Simulation summary

| Formula | Space group | Case | Theory | Remark | Result | measured |
|---|---|---|---|---|---|---|
| monoclinic GeSi₂O₆ | C2, no. 5 | - | LDA | - | calculated largest Eg near the Fermi energy 4.427 eV; calculated occupied-unoccupied gap 4.427 eV | - |
| rhombohedral Al₄CuIr | R-3m, no. 166 | - | PBE | - | V/N 17 Å³/atom | - |
| Ta2WCN2 | Amm2 | - | PBEsol | - | bulk modulus 374 GPa | - |
| β-FeB | Pnma | (001) surface, 7.9 Å film | PBEsol | - | avg. NN distance rNN 1.910 angstrom; distance between the top and bottom atomic planes of the slab 6.939 angstrom; minimum interatomic distance 1.679 angstrom | - |
| MgHfOs2C4 | P4mm | - | PBE | - | DOS within ~0.4 eV of EF 0.475 states/eV per atom | - |
| SiS₂ (silicon disulfide) | - | Ga substituting for Si (Ga_Si) in a sheet, 1 out of 8 | HSEsol | - | calculated largest Eg near the Fermi energy 3.985 eV; calculated occupied-unoccupied gap 0.243 eV; net spin magnetization integrated over the cell 1 μ_B; maximum site-projected spin moment 0.326 μ_B | - |
| monoclinic Sn₄S₇Se | Pm, no. 6 | Sb substituting for Sn (Sb_Sn) (site 4 of 4), 1 out of 8 | revPBE+D3(BJ) | doubtful: the moment doesn't fit the electron count, so bands are partly filled on this k-mesh | net spin magnetization integrated over the cell 0.550 μ_B; maximum site-projected spin moment 0.089 μ_B | - |
| rhombohedral InGaZnO₄ (IGZO) | R3m, no. 160 | (11-20) face, thickness t = 4.9 Å | LDA | - | ionization potential 6.1 eV | - |
| ilmenite-type magnesium metastannate(0001) | - | thickness t = 4.7 Å | PBEsol | - | ionization potential 5.6 eV | - |
| orthorhombic NiCoP₂ | Pmma, no. 51 | - | PBEsol | - | V/N 12 Å³/atom | - |
| orthorhombic AlGaInAs₃ | Pmm2, no. 25 | neutral Ga-on-In antisite defect (Ga_In) (site 2 of 2), 24 atoms per supercell, pure elements as reference | r2SCAN | doubtful: it includes the strain energy of another functional's geometry | formation energy E_f -0.2 eV | - |
| trigonal AlGaB₂N₄(11-20) | P3m1, no. 156 | thickness t = 7.2 Å | HSE06@PBE | - | calculated band gap Eg 3.3 eV | - |
| orthorhombic barium hydride(010) | - | thickness t = 4.1 Å | PET-MAD-S 1.6 (machine-learned potential) | - | γ_surf 0.5 J m-2 | - |
| monoclinic In₂Cu₃ScO₆ | C2/m, no. 12 | - | PBEsol | doubtful | average high-frequency dielectric constant 5.645 | - |
| orthorhombic WNbCN | Pmma, no. 51 | Mo substituting for W (Mo_W), doped with 25% molybdenum | PBEsol | - | DOS within ~0.4 eV of EF 0.270 states/eV per atom | - |
| cubic SnSi₃Ge₄ | P-43m, no. 215 | - | LDA | - | polycrystalline shear wave velocity 3.400 km/s; elastic Debye temperature θD 399.0 K | - |
| tetragonal Fe₂LaSi₂ | I4/mmm, no. 139 | - | PET-OMat-S (machine-learned potential) | - | heat of formation -0.6 eV atom⁻¹ | - |
| hexagonal cadmium telluride(11-20) | - | thickness t = 6.9 Å | PBEsol | - | calculated Eg (direct) 1.826 eV | CdTe (P63mc): band gap 1.47 eV (film, UV-Vis absorption) |
| Cd4S3Te | R-3m | (11-20) surface, 9.7 Å film | PBEsol | - | DOS within ~0.2 eV of EF 0.209 states/eV per atom | - |
| zinc-blende gallium arsenide(110) | - | thickness t = 4.1 Å | WC+SOC | - | conduction band minimum below the vacuum level 3.8 eV | electron affinity 4.07 eV (single crystal, (110) face, photoelectric threshold minus gap) |
| monoclinic SnMg₄Si₃N₈ | C2, no. 5 | - | PBE | - | calculated largest Eg near the Fermi energy 2.791 eV; calculated occupied-unoccupied gap 2.791 eV | - |
| monoclinic In₂Ga₂P₃Bi(010) | Cm, no. 8 | thickness t = 6.1 Å | MACE-MPA-0 (machine-learned potential) | - | γ_surf 0.4 J m-2 | - |
| ilmenite-type ZnGeO3 | R-3 | (11-20) surface, 7.5 Å film | r2SCAN | - | conduction band minimum below the vacuum level 4.9 eV | - |
| trigonal La₂O₂Se (lanthanum oxyselenide) | P-3m1, no. 164 | Hf substituting for La (Hf_La), 1 out of 12 | PBEsol | - | calculated largest Eg near the Fermi energy 2.201 eV; calculated occupied-unoccupied gap 0.000 eV | - |
| trigonal MoWN₂ | P3m1, no. 156 | - | r2SCAN+rVV10 | - | DOS within ~0.2 eV of EF 0.618 states/eV per atom | - |
| AuIn2AgSn | Amm2 | - | PBE+D3 | doubtful | DOS within ~0.4 eV of EF 0.376 states/eV per atom | - |
| fluorite-type barium chloride | - | - | LDA | - | heat of formation -2.8 eV atom⁻¹ | BaCl2 (Pnma): formation enthalpy -2.966 eV/atom (298 K, experimental value from the JANAF tables) |
| tetragonal Ga₅P₂As₃ | I-4m2, no. 119 | neutral vacancy on the As sublattice (V_As) (site 1 of 2), 30 atoms per supercell, pure elements as reference | PBE | - | formation energy E_f 3.1 eV | - |
| rhombohedral Ge₃Si | R3m, no. 160 | neutral interstitial Ge (Geᵢ), supercell of 28 atoms, under germanium-rich conditions | LDA | doubtful: it includes the strain energy of another functional's geometry | formation energy E_f 3.3 eV | - |
| Al₂O₃ (alumina) | - | thin (0001)-oriented layer, about 11 Å thick, with yttrium in place of the outermost aluminum | PBEsol | - | avg. NN distance rNN 1.858 angstrom; vertical distance between the top and bottom atoms 10.40 angstrom; shortest interatomic distance between a substituted site and the remainder of the film 2.013 angstrom | - |
| Ge3Si2C | Imm2 | neutral C vacancy, 30-atom cell, from the pure elements | PBEsol | - | formation energy E_f -0.7 eV | - |
| PdSn4 | Ccce | (001) surface, 9.8 Å film | PBE | - | γ_surf 0.6 J m-2 | - |